DFT results

PET-OMat-S (machine-learned potential) run on Ni₂LuYSb₂ (P4̄m2) finished: max. Γ phonon freq. (computed cell) = 205.7 cm⁻¹, formation energy referenced to the F4̄3m phases of LuNiSb and YNiSb = 1.777 meV per atom
PBE+D3(BJ) run on zinc-blende AlP (F-43m), (110) surface, 3.9 Å film finished: conduction band minimum below the vacuum level = 3.66 eV
RPBE run on MnP-type nickel monosilicide (Pnma), (001) slab, 5.6 Å film (remark: doubtful: it includes the strain energy of another functional's geometry) finished: surface energy per unit area = 1.91 J/m2
GGA-PBE run on Nb₂TiCN₂ (P3̄m1), (101̄0) slab, 5.4 Å film finished: vacuum work function = 4.02 eV
vdW-DF-C09 run on InAlO₃ (R32), neutral Al-on-In antisite (Al_In), 40-atom cell, from the pure elements finished: formation enthalpy = -3.47 eV
PET-OMat-S (machine-learned potential) run on MgSnCTe (R3m) finished: G_H = 24.63 GPa, polycrystalline Young's modulus (Hill) = 64.01 GPa, single-crystal elastic constant C11 = 94.37 GPa, single-crystal elastic constant C12 = 32.34 GPa, single-crystal elastic constant C13 = 25.56 GPa, single-crystal elastic constant C33 = 125.6 GPa
GGA-PBEsol run on AlIn₂Cu₃O₆ (C2/m) (remark: doubtful) finished: static k value = 9.2
HSE06 run on Ge₂BiSb₃Te₅Se₃ (Cm) (remark: doubtful: the step to a band edge, which was taken from another method's bands, may not hold here) finished: computed electronic band gap = 0.47 eV
PBE+D3(BJ) run on SrCa2F6 (I4/mmm), (100) surface, 7.8 Å film finished: conduction band minimum below the vacuum level = 0.90 eV
LDA run on ordered Al₀.₂₅Ga₀.₇₅N (Pm3̄m) finished: computed electronic band gap = 0.84 eV [lab value: Al0.25Ga0.75N (alloy, P63mc): band gap = 3.95 eV (film, 106 nm, 300 K, spectroscopic ellipsometry)]
AM05 run on WGeSi (Fmm2) finished: DOS within ~0.4 eV of E_F = 0.205 states/eV per atom
GGA-PBE run on breithauptite (nickel antimonide), (101̄0) slab, 13.7 Å film finished: mean nearest-neighbour (NN) spacing = 2.567 Å, film thickness (nucleus to nucleus) = 12.37 Å, closest atom–atom distance = 2.518 Å